Simulation summary

r2SCAN predicts that CuMnSb₂Y (I-4m2, #119) (remark: not the ground state) has a magnetization M of 0.83 Bohr magnetons per atom.
r2SCAN predicts that MoCr3Al2C2 (P3m1) has a D(E) averaged from about 0.2 eV below to about 0.2 eV above E_F of 0.673 states/eV per atom.
Measurements on ZnS (8-layer polytype, P63mc) find a volume of 19.71 Å³/atom (diffraction). PET-OMAD-S (machine-learned potential) gives ZnS (zinc(II) sulfide) (P6₃mc, #186) an average volume per atom of 19.2 Å³ per atom.
HLE16 gives BaCd₃O₆Sr₂ (C2, #5) (remark: doubtful) a hole conductivity effective mass (directional harmonic mean) of 3.667 m₀.